Computed values

Formula  Space group  System  Functional  Volume [Å3/atom]  experimental value
Al4RhCo3  Im-3m, No. 229  -  PBEsol  12  -
Mg4Ba4AsP3O2  Amm2, No. 38  (010)-plane biaxial strain: -1.5%  SevenNet-0+D3(BJ) (machine-learned potential)  22  -
Re3TaTi  Fmm2, No. 42  -  r²SCAN  15  -
Ag2CuAu9  Cmmm, No. 65  -  PET-OMat-S (machine-learned potential)  17  -
C3H3N3S3  P-1, No. 2  external pressure of 2 GPa  r2SCAN+D3(BJ)  12  C3H3N3S3 (P-1) at ambient pressure: volume 13.54 Å³/atom (173 K, diffraction)
Zr2La2O7 pyrochlore  -  -  PBEsol  14  volume 14.26 Å³/atom (diffraction)
Ag2HgMg3  P4/mmm, No. 123  -  r2SCAN-L  19  -
AlB4N5  I-4m2  -1.5% biaxial strain in the (100) plane  PBEsol  7  -
KIF  I4/mmm, No. 139  -  LDA  25  -
Al4CuIr3  P2/m, No. 10  -  PET-MAD-S 1.6 (machine-learned potential)  14  -
Cu2Rh3Lu3Mg  Amm2, No. 38  (001)-plane biaxial strain: +1.6%  PBEsol  18  -
PbCu7  Fm-3m, No. 225  -  PBEsol  13  -